DFT results

LiNiGa$_2$ (Fm$\bar{3}$m, No. 225), at the lattice parameters of LiPtGa$_2$ / PBE (remark: without LO-TO splitting) / top zone-centre optical mode 338 cm⁻¹
Gd$_2$Zn$_2$SiO$_7$ (P$\bar{4}$2$_1$m, No. 113) / PBE+U / magnetic moment 1.17 μB per atom
CoNiGe$_2$ (Pmc2$_1$, No. 26), -1% biaxial strain parallel to (100) / CHGNet 0.3.0 (machine-learned potential) / V/N 13.4 Å^3/atom
In$_5$P$_3$As$_2$ (Imm2, No. 44) / GFN1-xTB (tight binding) / lowest optical-branch frequency at the BZ center (negative for an imaginary mode) 22.37 cm⁻¹
NbNiSi (F-43m) / PBEsol / average DOS within approximately ±0.2 eV of the Fermi level 0.919 states/eV per atom / Fermi velocity averaged over the Fermi surface 3.166 10⁵ m/s / G$_H$ 77.46 GPa / Young's modulus E in the Hill approximation 204.8 GPa / elastic constant C$_{11}$ 289.6 GPa / elastic constant C$_{12}$ 143.2 GPa
α-Sn (Fd$\bar{3}$m, No. 227) / HSE06 / calculated bandgap 0.00 eV; vs experimental value: band gap 0.0 eV (α (gray tin), zero-gap)
wurtzite GaN / PBE / calculated min. direct gap 1.710 eV; vs experimental value: band gap 3.39 eV (bulk)
Sr2RuSnO6 (I4/m, tetragonal), -1.6% uniaxial deformation along [001] / PBEsol / average transverse strain 0.517 %
CdMnTe2 (Cm), -1.5% uniaxial strain along [100] / PBEsol / average electron effective mass 1.19 m_e
zinc-blende HgSe (F$\bar{4}$3m, No. 216), +4.5% biaxial strain parallel to (001) / r2SCAN / V/N 30.1 Å^3/atom; vs experimental value: unstrained HgSe (F-43m): volume 28.07 Å³/atom (diffraction)
LiSbO$_3$ (R$\bar{3}$, No. 148), at the lattice parameters of LiBiO$_3$ / optB86b-vdW / calculated bandgap 2.23 eV
La$_2$RuVO$_6$ (P4/mmm, No. 123), P = 2.5 GPa / PBE / change in cell volume -1.312 %
Hf$_2$ZrNbO$_8$ (Pmm2, No. 25), +1.6% biaxial strain parallel to (001) / PBEsol (remark: doubtful) / average DOS within approximately ±0.4 eV of the Fermi level 0.301 states/eV per atom
Mg$_3$Zn$_5$O$_8$ (Pm, No. 6) / PBEsol (remark: doubtful: it includes the strain energy of another functional's geometry) / formation energy -1.95 eV/atom
SnSi4C5 (P3m1), -0.8% biaxial strain in the (0001) plane / PBE0@PBE / calculated min. direct gap 3.837 eV
Al$_4$Te$_2$SeS (P3m1, No. 156), at the lattice parameters of Ga$_4$Te$_2$SeS / PBE+D3(BJ) / calculated min. direct gap 1.002 eV
Pb$_3$NbPO$_8$ (R3m, No. 160) / rev-vdW-DF2 / V/N 15.0 Å^3/atom
TiBiSc2O6 (R32, rhombohedral), under an applied pressure of 2 GPa / PBE / V/N 12.6 Å^3/atom
K$_2$P$_4$S$_7$ (C2/c, No. 15) / PET-OMAD-S (machine-learned potential) / V/N 24.0 Å^3/atom
W$_2$Mo$_2$S$_7$Se (P3m1, No. 156), -1% biaxial strain parallel to (0001) / r2SCAN / calculated bandgap 0.78 eV
Pb$_2$TiVS$_6$ (Pmm2, No. 25), +0.8% biaxial strain parallel to (001) / LDA / largest V–ligand distance in the first coordination shell 2.055 Å / out-of-plane strain normal to (001) -2.191 %
HgTe (F$\bar{4}$3m, No. 216), -0.8% [110] uniaxial strain / PBE / strain energy per atom 0.245 meV per atom / applied uniaxial stress (σ > 0 for tension) -0.275 GPa
LaLuO$_3$ (P3m1, No. 156), +1.5% biaxial strain parallel to (0001) / HSE06@PBE / calculated bandgap 5.97 eV; vs experimental value: unstrained LaLuO3 (perovskite, Pnma): optical gap 5.6 eV
Ba4Zr3SnO12 (P4/mmm), +1% biaxial strain in the (001) plane / PBEsol / V/N 14.7 Å^3/atom